Simulation summary

Q: What does GGA-PBE give for HgTe (F-43m)?
A: The bulk modulus B0 is 34 GPa.
In experiments on HgTe (F-43m), the bulk modulus is 42.3 GPa (zincblende).

Task: estimate the SevenNet-0 (machine-learned potential) result for RhCoCuNi (Cm).
Answer: GH 60.10 GPa, VRH Young's modulus 164.2 GPa, highest Gamma-point phonon wavenumber of the calculated cell 258.8 cm^-1 and E − E(Pmm2 order, 50% unlike pairs) 3.618 meV atom⁻¹

Task: estimate the r²SCAN result for Ga₃Al₃As₅Sb (Cm) (+2% equibiaxial strain in (001), other strain components zero).
Answer: hole effective mass (harmonic mean over directions) 0.171 m₀, strain energy per atom 9.831 meV atom⁻¹ and average in-plane stress (tensile positive) 3.219 GPa

Q: What does GGA-PBEsol give for cubic perovskite BaTiO₃ ((001) biaxial strain, ε = +2%)?
A: The calculated direct gap Eg,dir is 1.752 eV.
As measured, unstrained BaTiO3 (Pm-3m) has a band gap of 3.41 eV (thermal gap from high-temperature equilibrium conductivity (above 600 C), conductivity minimum vs PO2).

Q: What does r2SCAN+rVV10 give for AlB2-type HfB2 (P6/mmm)?
A: The calculated band-gap energy is 0.0 eV.
When it is measured, the band gap is 0 eV (a metal, no gap).

Task: estimate the GFN1-xTB (tight binding) result for W₃NbS₈ (P6̄m2).
Answer: stiffness matrix element C33 86.12 GPa and stiffness matrix element C44 6.49 GPa

Q: What does PBE+D3(BJ) give for Sn₂S₃Se (Pm) ((100) biaxial strain, ε = +1%)?
A: The cell volume per atom is 23 Å³/atom.

Q: What does PBE+D3(BJ) give for 3R-InSe (ε_[112̄0] = +2.25%, uniaxial)?
A: The strain energy per atom is 2.327 meV atom⁻¹ and the axial stress under uniaxial loading (tensile positive) is 1.115 GPa.

Q: What does GGA-PBEsol give for YSb₂ (P6/mmm) (remark: doubtful)?
A: The density of electronic states g(E) within roughly 0.2 eV on either side of the Fermi level is 0.755 states/eV per atom and the Fermi-surface average of vF is 5.922 10⁵ m/s.

Task: estimate the r²SCAN result for SnSi₆C₇ (R3m) ((0001) biaxial strain, ε = +1%).
Answer: hole effective mass (harmonic mean over directions) 0.611 m₀, strain energy per atom 3.641 meV atom⁻¹ and average in-plane stress (tensile positive) 5.269 GPa

Task: estimate the HSE06@PBE result for an isolated sheet of Hf₂ZrS₄Se₂ (εxx = +3.2%, other strain components zero, x ∥ shortest lattice vector).
Answer: VBM depth below vacuum 6.7 eV

Q: What does TPSS give for cubic SrRuO3 (Pm-3m) (remark: doubtful)?
A: The net magnetic moment μ is 0.4 μ_B/atom.
Experimentally, SrRuO3 (orthorhombic perovskite, Pnma) has a saturation moment per atom of 0.32 μB (single crystal, magnetization).

Task: estimate the MACE-MPA-0 (machine-learned potential) result for Hf₂TiVO₈ (P2).
Answer: cell volume per atom 13 Å³/atom

Q: What does GGA-PBEsol give for Ca₂AsH (P4/mmm)?
A: The bulk modulus B0 is 46 GPa.

Q: What does MS2 give for Sb₂CuSn (Fm3̄m)?
A: The Fermi-surface average of vF is 9.471 10⁵ m/s.

Q: What does SevenNet-0 (machine-learned potential) give for TiFe3O6 (R3) (+1% biaxial strain in the (0001) plane)?
A: The cell volume per atom is 11 Å³/atom.

Q: What does r²SCAN give for Li₃Fe₄CoO₈ (P1̄)?
A: The largest atomic spin magnetic moment is 4.040 μ_B.

Task: estimate the GW (G0W0 from PBE) result for wurtzite GaAs (P6₃mc).
Answer: calculated direct gap Eg,dir 0.840 eV
When GaAs (F-43m) is measured, the band gap is 1.4 eV (300 K).

Task: estimate the PET-OMat-S (machine-learned potential) result for Tl5AgSe3 (P-62m).
Answer: formation energy per atom -0.2 eV/atom

Q: What does MACE-MPA-0 (machine-learned potential) give for BaNbIr₆Si₄ (P6/mmm) (remark: without LO-TO splitting)?
A: The highest optical phonon frequency at Γ is 429 cm^-1.

Task: estimate the r2SCAN+D3(BJ)-ATM result for Li₃LaBi₂ (P3̄m1) ((0001) biaxial strain, ε = +2%).
Answer: lowest zone-centre optic mode frequency (negative when imaginary) 63.00 cm^-1

Task: estimate the GLLB-SC result for Mg6CdZnO8 (P4/mmm) (+2% uniaxial strain along [001]).
Answer: me* 0.32 m₀

Task: estimate the GGA-PBE result for GaAl₃O₆ (R3) ((0001) biaxial strain, ε = -1.2%).
Answer: cell volume per atom 9 Å³/atom

Q: What does WC give for an isolated sheet of HfPtS₂Se₂ (biaxial in-plane strain ε = +1.6%)?
A: The calculated direct gap Eg,dir is 1.039 eV.

Task: estimate the WC result for CdSbAlS4 (I-4) (at 3 GPa) (remark: doubtful: the gap is so narrow that the bands may be crossed or inverted).
Answer: calculated direct gap Eg,dir 1.142 eV

Q: What does GGA-PBEsol give for YInGeMoS₈ (I4̄m2)?
A: The cell volume per atom is 24 Å³/atom.

Q: What does PBE+D3(BJ) give for TiSnS₄ (P3̄m1) ((0001) biaxial strain, ε = +2.4%)?
A: The a-axis length is 3.615 Å, the length of lattice vector c is 11.17 Å, the D_calc is 3.872 g/cm3, the average distance from each atom to its closest neighbor is 2.519 Å, the minimum first-shell distance around S is 2.470 Å and the distance from sulfur to the furthest atom in its first coordination sphere is 2.568 Å.

Q: What does LDA give for B2 CoFe?
A: The density of electronic states g(E) within roughly 0.2 eV on either side of the Fermi level is 0.964 states/eV per atom, the Fermi-surface average of vF is 3.159 10⁵ m/s, the near-EF spin polarization is -66.27 % and the largest atomic spin magnetic moment is 2.623 μ_B.
In experiments on it, the ordered moment is 3.05 μB (ordered CsCl type, for Fe, approximate).

Task: estimate the HSE06@PBE result for GaAlN₂ (Cm) (ε_[010] = -0.5%, uniaxial).
Answer: calculated direct gap Eg,dir 4.260 eV

Q: What does GGA-PBE give for Mn2GaAl2Si (P4mm)?
A: The density of electronic states g(E) within roughly 0.2 eV on either side of the Fermi level is 0.304 states/eV per atom, the near-EF spin polarization is -2.84 % and the largest atomic spin magnetic moment is 1.941 μ_B.

Q: What does GGA-PBE give for ScYN2 (P3m1)?
A: The cell volume per atom is 16 Å³/atom.

Task: estimate the GGA-PBE result for Cu2ZnSnS4 (I-42m).
Answer: a-axis length 5.464 Å, length of lattice vector c 10.96 Å, D_calc 4.460 g/cm3, average distance from each atom to its closest neighbor 2.343 Å, minimum first-shell distance around Zn 2.376 Å and distance from zinc to the furthest atom in its first coordination sphere 2.376 Å
When it is measured, a = 5.433, c = 10.837 Å (powder X-ray diffraction) and the density is 4.567 g/cm³ (kesterite, powder, X-ray density, X-ray diffraction).